When USi3 (Pm-3m) is measured, the formation enthalpy is -31.6 kcal/mol (298 K). Within DFT-r2SCAN, USi3 (space group Pm-3m) is found to have a formation energy from the elements of -0.31 eV atom⁻¹.

Experiment gives ScB2 (P6/mmm) a formation enthalpy of -307 kJ/mol (AlB2 type, solution calorimetry). AlB2-type ScB2 (space group P6/mmm) was studied in DFT-r2SCAN, where its formation energy from the elements equals -0.90 eV atom⁻¹.

K2CuNbS4 (space group Fddd) was studied in r2SCANh, where its formation energy from the elements equals -1.27 eV atom⁻¹.

When NdIr2 (Fd-3m) is measured, the formation enthalpy is -202.8 kJ/mol (powder, direct synthesis calorimetry). C15 NdIr2 was studied in BLYP, where its formation energy from the elements equals -0.79 eV atom⁻¹.

Measurements on Tl2S (R-3) find a formation enthalpy of -97.1 kJ/mol (298 K). Tl2S (space group R3) was studied in DFT-HSE06, where its formation energy from the elements equals -0.37 eV atom⁻¹.

As measured, InBr3 (C2/m) has a formation enthalpy of -428.8 kJ/mol (at 298 K). Within LAK, InBr3 (space group C2/m) is found to have a formation energy from the elements of -1.03 eV atom⁻¹.

When PbO2 (P42/mnm) is measured, the formation enthalpy is -277 kJ/mol (rutile, 298 K). Within PBE0, beta-PbO2 is found to have a formation energy from the elements of -0.77 eV atom⁻¹.

Within r2SCAN, corrected for spin-orbit coupling, defect chalcopyrite HgGa2S4 is found to have a formation energy from the elements of -0.68 eV atom⁻¹.